DFT results

Crystal & Space group & Case & Functional & Remark & Result & experiment \\
\hline
NiCuTe & F$\bar{4}$3m & ε$_{biax}$ = -1% in the (001) plane & HISS+SOC & - & minimum optical phonon frequency ω$_{min}$ at the Γ point (imaginary modes negative) 117.2 cm⁻¹ & - \\
TiAgCo$_{4}$ & F$\bar{4}$3m & - & PBEsol & doubtful & bulk modulus B 186 GPa & - \\
Sc2HfIr2 & P-3m1 & - & HSE06 & - & ΔH$_{f}$ -1.0 eV atom⁻¹ & - \\
Cd5SeTe4 & Imm2 & - & SCAN+rVV10 & - & ΔH$_{f}$ -0.5 eV atom⁻¹ & - \\
Ga$_{7}$As$_{6}$Bi & I$\bar{4}$m2 & - & LDA & doubtful: it includes the strain energy of another functional's geometry & ΔH$_{f}$ -0.2 eV atom⁻¹ & - \\
NaLiSeO4 & I-4 & - & r²SCAN & - & electron effective mass m* 0.66 m_e & - \\
RbAgBr$_{2}$ & R$\bar{3}$m & - & PBEsol & - & static dielectric constant ε$_{0}$ 8 & - \\
ZnN$_{6}$ & C2 & ε$_{biax}$ = -1.6% in the (001) plane & r²SCAN & - & ε$_{⊥}$ (normal to the (001) plane) 1.040 % & - \\
AgCuAl2S4 & I-42m & - & LDA & - & second-order elastic constant C$_{13}$ 77.85 GPa; second-order elastic constant C$_{33}$ 113.4 GPa; second-order elastic constant C$_{44}$ 37.28 GPa; polycrystalline Poisson's ratio ν (Hill average) 0.358; polycrystalline longitudinal elastic wave velocity v$_{l}$ 5.758 km/s; polycrystalline transverse sound velocity 2.705 km/s & - \\
SrCaRh$_{2}$Sn$_{2}$ & Imma & - & r2SCAN+D3(BJ)-ATM & - & N(E) within ~0.4 eV of E$_{F}$ 0.643 states/eV per atom; energy of mixing ΔE$_{mix}$ (reference states: SrRhSn and CaRhSn, both in space group P4/nmm) 6.785 meV per atom & - \\
RbCsIn$_{2}$Se$_{4}$ & P$\bar{6}$m2 & with the lattice vectors of RbCsSc$_{2}$Se$_{4}$ & r²SCAN & - & static dielectric constant ε$_{0}$ 12 & - \\
MgScRuCu & F$\bar{4}$3m & - & HSE06 & - & calculated energy gap 0.0 eV & - \\
Sr2MgI6 & C2/m & - & LDA & doubtful: it includes the strain energy of another functional's geometry & ΔH$_{f}$ -1.8 eV atom⁻¹ & - \\
TiAl$_{3}$ & Pmmm & - & EAM (force field) & doubtful: it relaxed to a cell whose proportions differ from the given one's by over 8% & minimum optical phonon frequency ω$_{min}$ at the Γ point (imaginary modes negative) 89.29 cm⁻¹ & - \\
GaAlSb$_{2}$ & I$\bar{4}$2d & - & HSE06 & doubtful: it includes the strain energy of another functional's geometry & ΔH$_{f}$ -0.3 eV atom⁻¹ & - \\
BeCd$_{3}$S$_{3}$Se & P3m1 & at p = 1 GPa & PBEsol & - & minimum optical phonon frequency ω$_{min}$ at the Γ point (imaginary modes negative) 30.73 cm⁻¹ & - \\
Y$_{6}$AlGaN$_{2}$ & Fm$\bar{3}$m & - & HISS & - & calculated energy gap 0.0 eV & - \\
Cd$_{3}$Se$_{2}$Te & I$\bar{4}$m2 & - & HSE06 & - & lattice parameter a 4.450 angstrom; c-axis lattice parameter 18.80 angstrom; theoretical density 5.558 g/cm³; mean nearest-neighbor separation 2.700 angstrom; average distance d$_{avg}$ from Se to the 4 nearest atoms 2.678 angstrom & - \\
InGa$_{3}$S$_{4}$Te$_{2}$ & Cm & - & r²SCAN & - & calculated energy gap 2.3 eV & - \\
MnO & Cmc21 & - & PBEsol & doubtful: it relaxed to a cell whose proportions differ from the given one's by over 8% & volume per atom 12 A^3/atom & MnO (Fm-3m): volume = 10.97 Å³/atom (diffraction) \\
CsKPdBr$_{4}$ & I$\bar{4}$m2 & - & MACE-MPA-0 (machine-learned potential) & - & polycrystalline transverse sound velocity 1.151 km/s; Debye temperature from elastic constants 109.5 K & - \\
TlGaCl6 & R-3 & - & r²SCAN & - & orientationally averaged effective hole mass (harmonic average) 1.969 m_e; maximum phonon frequency at Γ (simulation cell) 297.9 cm⁻¹ & - \\
CoRh$_{2}$Pt & I$\bar{4}$m2 & - & SevenNet-0 (machine-learned potential) & - & modulus of rigidity (Hill average) 70.37 GPa; Young's modulus (Voigt–Reuss–Hill average) 192.9 GPa; second-order elastic constant C$_{11}$ 294.2 GPa; second-order elastic constant C$_{12}$ 230.3 GPa; second-order elastic constant C$_{13}$ 221.3 GPa; second-order elastic constant C$_{33}$ 305.2 GPa & - \\
Lu$_{2}$SiSe & R$\bar{3}$m & - & r2SCAN+D3(BJ)-ATM & - & ΔH$_{f}$ -1.4 eV atom⁻¹ & - \\
Rb$_{2}$K$_{3}$AgO$_{2}$Te & Pmm2 & ε$_{biax}$ = +3% in the (100) plane & r2SCAN+D4 & - & volume per atom 33 A^3/atom & - \\
BiPTe2I2 & Pm & - & PET-OMat-S+D3(BJ) (machine-learned potential) & - & volume per atom 34 A^3/atom & - \\
Ag$_{2}$SeI$_{4}$ & I4/m & - & PBEsol & - & static dielectric constant ε$_{0}$ 13 & - \\
Cs$_{2}$SrPb$_{2}$Se$_{4}$ & C2/m & ε$_{biax}$ = -1.5% in the (001) plane & optPBE-vdW & - & strain energy per atom 2.243 meV per atom; avg. in-plane stress (+ = tension) -0.623 GPa & - \\
Hg$_{3}$STe$_{2}$ & Cmc2$_{1}$ & - & LDA & - & volume per atom 30 A^3/atom & - \\
Cd$_{6}$MgS$_{7}$ & R3m & - & HSE06 & - & calculated energy gap 2.3 eV & - \\
CuGa$_{2}$AsS$_{2}$ & I$\bar{4}$m2 & [100] axis strained uniaxially by +2% & rSCAN & - & calculated energy gap 0.2 eV & - \\
NbRuIrCo & Pmmm & at p = 6 GPa & r²SCAN & - & distance from ruthenium to the furthest atom in its first coordination sphere 2.686 angstrom; relative change in volume ΔV/V$_{0}$ -1.948 % & - \\